* Ga3AlPAs3 (space group Pmm2): r2SCAN meta-GGA lattice parameter a 3.971 Å, cell length b 7.946 Å, lattice constant c 5.616 Å, mass density 4.609 g/cc, average nearest-neighbor distance 2.412 Å, mean nearest-neighbour (NN) distance of phosphorus for a coordination number of 4 2.384 Å
* MgHgSn2As4 (space group I-4), lead dopant on a tin site (Pb_Sn) (site 1 of 2), 1-in-8 replacement: r2SCAN meta-GGA lattice parameter a 6.138 Å, lattice constant c 12.01 Å, average distance from the dopant site to its 4 nearest neighbors 2.713 Å, relative change in volume per atom 0.758 %
* Ca2MgZn3 (space group P63/mmc): r2SCAN meta-GGA lattice parameter a 5.725 Å, lattice constant c 9.104 Å
* barium zirconate (space group I4/mcm), calcium dopant on a zirconium site (Ca_Zr), 8.33% Ca doping: r2SCAN meta-GGA lattice parameter a 5.972 Å, lattice constant c 8.462 Å, average distance from the dopant site to its 6 nearest neighbors 2.254 Å, relative change in volume per atom 1.514 %
* Ge6TeSe5 (space group Cm): r2SCAN meta-GGA lattice parameter a 7.585 Å, cell length b 11.88 Å, lattice constant c 6.863 Å, mass density 5.397 g/cc, average nearest-neighbor distance 2.623 Å, conventional unit cell angle β 107.5 degrees
* HfZr2TiN4 (space group P4mm): r2SCAN meta-GGA lattice parameter a 3.185 Å, lattice constant c 8.989 Å
* Sc5Si3 (space group P63/mcm), bismuth dopant on a scandium site (Bi_Sc) (15-fold site), 1-in-20 replacement: r2SCAN meta-GGA lattice parameter a 7.914 Å, lattice constant c 5.841 Å, average distance from the dopant site to its 15 nearest neighbors 3.338 Å, relative change in volume per atom 0.836 %
* Ir3Co4Pt (space group P4mm), zinc dopant on an iridium site (Zn_Ir) (site 2 of 3), 8.33% Zn doping: DFT (PBEsol) lattice parameter a 2.639 Å, lattice constant c 14.21 Å, average distance from the dopant site to its 12 nearest neighbors 2.669 Å, relative change in volume per atom -0.319 %
* θ-Al2Cu (space group I4/mcm): r2SCAN meta-GGA lattice parameter a 6.013 Å, lattice constant c 4.777 Å; vs experiment: a = 6.05 Å (C16)
* MgCd2HgS4 (space group Pm): r2SCAN meta-GGA lattice parameter a 6.725 Å, cell length b 4.141 Å, lattice constant c 7.136 Å
* Ba2CaAu (space group P4/mmm), Zn substituting for Au, 1 in 8: r2SCAN meta-GGA lattice parameter a 4.055 Å, lattice constant c 10.39 Å, average distance from the dopant site to its 8 nearest neighbors 3.462 Å, relative change in volume per atom 0.099 %
* Y5ScAl4 (space group P4/mmm): r2SCAN meta-GGA lattice parameter a 3.619 Å, lattice constant c 18.76 Å
* beta-ZnP2 (space group P21/c), Ag substituting for Zn (site 2 of 2), 1 in 16: r2SCAN meta-GGA lattice parameter a 8.887 Å, cell length b 7.279 Å, lattice constant c 7.481 Å, average distance from the dopant site to its 4 nearest neighbors 2.462 Å, relative change in volume per atom 0.427 %
* MgAg2InF7 weberite, thallium dopant on an indium site (Tl_In), 1-in-4 replacement: r2SCAN meta-GGA lattice parameter a 7.492 Å, cell length b 10.61 Å, lattice constant c 7.811 Å, average distance from the dopant site to its 6 nearest neighbors 2.175 Å, relative change in volume per atom 0.742 %
* SrPb2F6 (space group Immm): HSE06 hybrid DFT lattice parameter a 4.177 Å, cell length b 5.907 Å, lattice constant c 12.52 Å
* Sc5Te8 (space group C2/m): r2SCAN meta-GGA lattice parameter a 13.67 Å, cell length b 8.269 Å, lattice constant c 9.794 Å
* Sn3Te2S2 (space group C2/m): DFT (PBEsol) lattice parameter a 15.12 Å, cell length b 4.032 Å, lattice constant c 6.844 Å, mass density 5.647 g/cc, average nearest-neighbor distance 2.767 Å, conventional unit cell angle β 107.8 degrees
* SrLaRu2Ge2 (space group P4mm), gallium dopant on a germanium site (Ga_Ge) (site 1 of 2), 1-in-8 replacement: r2SCAN meta-GGA lattice parameter a 4.375 Å, lattice constant c 7.173 Å, average distance from the dopant site to its 4 nearest neighbors 2.543 Å, relative change in volume per atom 0.654 %
* copper sulfate, chlorine dopant on an oxygen site (Cl_O) (1-fold site) in a sheet, 1-in-16 replacement: r2SCAN meta-GGA (remark: not the ground state) lattice parameter a 4.496 Å, cell length b 7.294 Å, thickness between the outermost atoms 5.007 Å, average distance from the impurity site to its closest neighbour 2.015 Å, areal strain based on area per atom 2.352 %
* scandium digermanide (space group C2/c), hafnium dopant on a scandium site (Hf_Sc), 1-in-10 replacement: r2SCAN meta-GGA lattice parameter a 3.856 Å, cell length b 15.07 Å, lattice constant c 3.780 Å, average distance from the dopant site to its 10 nearest neighbors 2.892 Å, relative change in volume per atom -0.503 %
* GeSi8C (space group R3m): r2SCAN meta-GGA lattice parameter a 3.728 Å, lattice constant c 45.93 Å
* Y2Ir3PtSi4 (space group C222), tin dopant on a silicon site (Sn_Si) (site 3 of 3), 1-in-12 replacement: r2SCAN meta-GGA lattice parameter a 5.798 Å, cell length b 5.838 Å, lattice constant c 10.07 Å, average distance from the dopant site to its 5 nearest neighbors 2.634 Å, relative change in volume per atom 2.225 %
* MoMnAs, (110) thin film, ≈8-Å-thick layer, indices in the ordered crystal's lattice basis: DFT (PBEsol) lattice parameter a 3.946 Å, cell length b 5.580 Å, average nearest-neighbor distance 2.351 Å, thickness between the outermost atoms 5.994 Å
* Ca2CuO3 (space group Immm), Te substituting for Cu, 1 in 5: r2SCAN meta-GGA lattice parameter a 3.277 Å, cell length b 3.846 Å, lattice constant c 12.26 Å, average distance from the dopant site to its 4 nearest neighbors 2.100 Å, relative change in volume per atom 3.951 %
* Sc2ZrN3 (space group P-3m1): r2SCAN meta-GGA lattice parameter a 3.200 Å, lattice constant c 7.844 Å, mass density 5.327 g/cc, average nearest-neighbor distance 2.256 Å, minimum nearest-neighbour distance 2.246 Å
* MgCuInTe3 (space group Cm): r2SCAN meta-GGA lattice parameter a 14.81 Å, cell length b 4.467 Å, lattice constant c 6.302 Å
* MoIr2Al8 (space group Immm): r2SCAN meta-GGA lattice parameter a 4.060 Å, cell length b 7.442 Å, lattice constant c 10.96 Å
* SrCa4Au2, (001) thin film, ≈8-Å-thick layer, indices in the ordered crystal's lattice basis: DFT (PBEsol) lattice parameter a 6.627 Å, cell length b 8.165 Å, average nearest-neighbor distance 2.965 Å, thickness between the outermost atoms 7.324 Å
* D022 NbPd3 (space group I4/mmm): DFT (PBEsol) lattice parameter a 3.877 Å, lattice constant c 7.968 Å; vs experiment: a = 3.895, c = 7.913 Å (diffraction)
* BaSrMn2O5 (space group P4/mmm), zinc dopant on a manganese site (Zn_Mn), 1-in-8 replacement: r2SCAN meta-GGA (remark: not the ground state) lattice parameter a 3.913 Å, lattice constant c 7.778 Å, average distance from the dopant site to its 5 nearest neighbors 2.059 Å, relative change in volume per atom -0.144 %
* Hf8CN4 (space group R-3m), oxygen dopant on a nitrogen site (O_N) (site 2 of 2), 1-in-8 replacement: r2SCAN meta-GGA lattice parameter a 6.406 Å, lattice constant c 15.80 Å, average distance from the dopant site to its 6 nearest neighbors 2.283 Å, relative change in volume per atom -0.082 %
* rhombohedral LaCuO3, chlorine dopant on an oxygen site (Cl_O), 1-in-24 replacement: r2SCAN meta-GGA lattice parameter a 5.548 Å, lattice constant c 13.31 Å, average distance from the dopant site to its 2 nearest neighbors 2.168 Å, relative change in volume per atom 3.561 %